With DFT-PBEsol, we obtain for KLiPdCl6 (P312) (-1.6% biaxial strain in the (11-20) plane) (remark: without LO-TO splitting) a highest-frequency Γ mode without LO–TO splitting of 352 1/cm.
With DFT (LDA), we obtain for AgNi2Ga (P4/mmm, #123) a near-Fermi-level density of states (DOS, window half-width ≈ 0.2 eV) of 0.311 states/eV per atom.
Calculations on NbIr (P2_1/m, #11) with DFT-HSE06 yield a theoretical band gap of 0.00 eV. In the lab, NbIr (phase not stated) shows a band gap of 0 eV (a metal, no gap).
With DFT-PBEsol, we obtain for RbNaNb2O6 (Pm, #6) (remark: doubtful: it relaxed to a cell whose proportions differ from the given one's by over 8%) a min. optical phonon freq. at Γ (imag. as negative) of -79.64 1/cm, a mean clamped-ion dielectric constant of 5.553 and a n_avg (long-wavelength limit, mean over directions) of 2.357.
Calculations on FeNiAl2 (P4/mmm, #123) with RPA@PBEsol (remark: doubtful: it includes the strain energy of another functional's geometry) yield a formation energy from the elements of -0.45 eV per atom. When AlFe0.5Ni0.5 (alloy, Pm-3m) is measured, the formation enthalpy is -89 kJ/mol (high-temperature direct synthesis calorimetry).
With r²SCAN+SOC, we obtain for Ir3In (Pm-3m, #221) (on the lattice of Pt3In) a theoretical band gap of 0.00 eV.
With DFT-PBEsol, we obtain for Ti6W3Ni2Pd (Immm, #71) a compression modulus of 192 GPa.
Calculations on ZrTaNb2N4 (P4mm, #99) with DFT (LDA) (remark: doubtful: it includes the strain energy of another functional's geometry) yield a formation energy from the elements of -1.80 eV per atom.
With optB86b-vdW, we obtain for IrRhZnGa (F-43m, #216) (+3% biaxial strain in the (110) plane) an atomic volume of 14.1 Å3/atom.
With DFT-r2SCAN, we obtain for ceria (cerium(IV) oxide) (Fm-3m, #225) (-1% biaxial strain in the (001) plane) a strain energy per atom of 3.947 meV atom⁻¹ and a ⟨σ∥⟩ (tension positive) of -4.165 GPa.
With DFT-PBEsol, we obtain for Ba3In2O5Se (P4/mmm, #123) (remark: without LO-TO splitting) a highest-frequency Γ mode without LO–TO splitting of 674 1/cm.
Calculations on CuGa2Te4 (P-42m, #111) with DFT-HSE06 yield a near-Fermi-level density of states (DOS, window half-width ≈ 0.2 eV) of 0.378 states/eV per atom.
Calculations on Rb2AuCuSe2 (C2/m, #12) (+2% uniaxial strain along [001]) with DFT-PBEsol yield a static relative permittivity of 8.6.
Calculations on InAl3N4 (Pm, #6) with GLLB-SC yield a direction-averaged hole mass mh (harmonic mean) of 0.916 mₑ.
With DFT-PBEsol, we obtain for FeSi-type ruthenium monosilicide (-3% biaxial strain in the (111) plane) an atomic volume of 12.4 Å3/atom.
With DFT-PBEsol, we obtain for Co2Sn3Pb (Fmm2, #42) (remark: doubtful: the cell and its end members may not have kept one structure) a mixing energy relative to CoSn2 and CoPb2 in the I4/mcm structure of 17.92 meV atom⁻¹.
With DFT (LDA), we obtain for B7P2N3Sb2 (R3m, #160) a near-Fermi-level density of states (DOS, window half-width ≈ 0.4 eV) of 0.143 states/eV per atom.
With HSEsol, we obtain for KLa2NbO6 (C2/m) a theoretical smallest valence-to-conduction band gap at the same k-point of 5.250 eV.
Calculations on Y3SnC (Pm-3m) (on the lattice of Y3PbC) with DFT-PBEsol yield a near-Fermi-level density of states (DOS, window half-width ≈ 0.2 eV) of 0.434 states/eV per atom.
With BLYP, we obtain for Zr8FeNi3 (P422) (remark: doubtful: it includes the strain energy of another functional's geometry) a mixing energy relative to Zr2Ni and Zr2Fe in the I4/mcm structure of 6.323 meV atom⁻¹.
With DFT-PBEsol, we obtain for CeCuGe (P6_3/mmc, #194) (remark: doubtful) a length of lattice vector c of 7.712 Å. In experiments on it, a = 4.299, c = 7.952 Å (polycrystal, powder X-ray diffraction).
Calculations on Cs4Pt2S2TeSe (Cm) with DFT (LDA) (remark: doubtful) yield a conduction-band effective mass of 0.94 mₑ.
Calculations on Zn2STe (R3m, #160) with Stillinger-Weber (force field) yield an atomic volume of 24.3 Å3/atom.
With SOGGA, we obtain for In2SnPb (I-4m2) (+2% uniaxial strain along [010], other dimensions held) a theoretical band gap of 0.00 eV.
Calculations on Na2BaSrSb2 (P-4m2, #115) with DFT-r2SCAN yield a min. optical phonon freq. at Γ (imag. as negative) of 52.97 1/cm, a mean clamped-ion dielectric constant of 6.052 and a n_avg (long-wavelength limit, mean over directions) of 2.460.
Calculations on L12 Pd3Sn (Pm-3m, #221) with DFT-r2SCAN yield a GH of 61.84 GPa, a Young's modulus (Voigt–Reuss–Hill average) of 165.2 GPa, a C11 of 230.7 GPa, a C12 of 136.4 GPa, a C44 of 74.19 GPa and a Poisson's ratio νH in the Hill approximation of 0.336.
With BEEF-vdW, we obtain for nickel thioindate (NiIn2S4) (C2/m, #12) a net spin moment of 0.00 μ_B/atom.
Calculations on LaSeO (I4/mmm, #139) (on the lattice of LaSO) with DFT-PBEsol yield a theoretical band gap of 1.18 eV.
Calculations on BaSrTe2 (R-3m, #166) (+3% uniaxial strain along [11-20]) with DFT-HSE06 yield a min. optical phonon freq. at Γ (imag. as negative) of 74.28 1/cm.
With DFT-HSE06, we obtain for HfPtAu2 (P4/mmm, #123) a formation energy from the elements of -0.42 eV per atom.
With DFT-HSE06, we obtain for Ca4IrRhAg2N2 (I4/mmm, #139) a near-Fermi-level density of states (DOS, window half-width ≈ 0.4 eV) of 0.344 states/eV per atom, a GH of 43.50 GPa, a Young's modulus (Voigt–Reuss–Hill average) of 110.4 GPa, a highest Γ-point phonon frequency of the simulation cell of 837.2 1/cm, a mixing energy relative to Ca2RhAgN and Ca2IrAgN in the P4/mmm structure of -3.648 meV atom⁻¹ and a Poisson's ratio νH in the Hill approximation of 0.269.
Calculations on LiAlSiO4 (I-4, #82) with DFT-PBEsol yield a conduction-band effective mass of 0.49 mₑ.